First-principles data

- ordered Sc0.25Ga0.5Al0.25N (P-42m, no. 111), neutral Sc_Al, 32-atom cell: PBEsol mean outward displacement of first-shell atoms from the defect site 0.153 Å, greatest distance moved by any host atom 0.153 Å
- hexagonal Na3Bi (P6_3/mmc, no. 194), neutral Bi_i, 24-atom cell, Bi-rich: PET-OMat-S+D3(BJ) (machine-learned potential) (remark: doubtful: the cell, or its vacuum, may be too small for this result) formation energy E_f 0.87 eV
- K2PdF4 (I4/mmm), (001) surface, 19.2 Å film: PBEsol (remark: doubtful) surface energy σ 0.23 J/m^2
- orthorhombic InS: PBEsol volume 22.9 A^3/atom [measured: volume 23.29 Å³/atom (diffraction)]
- FeCoB (Fmmm, no. 69): LDA (VWN) magnetic moment per atom 0.85 Bohr magnetons per atom
- InSb3Se3Te3 (Cm): MACE-MPA-0+D3(BJ) (machine-learned potential) (remark: without LO-TO splitting) maximum zone-center phonon frequency (no LO-TO splitting) 185 cm^-1
- HfTiNbN3 (I4mm, no. 107), neutral V_N (next to 4 Hf, 1 Nb and 1 Ti), 30-atom cell: PBEsol density of electronic states g(E) within roughly 0.4 eV on either side of the Fermi level 0.383 states/eV per atom
- Cu3Sn (P6_3/mmc, no. 194): PBE formation enthalpy 0.00 eV atom⁻¹ [measured: Cu3Sn (ε): formation enthalpy -33 kJ/mol (298 K)]